First-principles data

PBE0@PBE predicts that HgZn3S4 (P3m1, No. 156) (+2% isotropic strain within the (10-10) plane) has a calculated smallest direct gap of 2.446 eV. DFT (PBEsol) gives HfCoRuSi2 (Cmme, No. 67) a mean atomic volume of 14 A^3/atom. DFT (PBE) predicts that Cr2SiO4 (Fddd, No. 70) (uniaxial strain ∥ [001]: +3%) has a mean atomic volume of 11 A^3/atom. In experiments on unstrained Cr2SiO4 (Fddd), the volume is 10.89 Å³/atom (diffraction). PBE+D3 predicts that Sn2S3Se (Ima2, No. 46) (+1% isotropic strain within the (001) plane) has a m_e* of 0.38 m₀.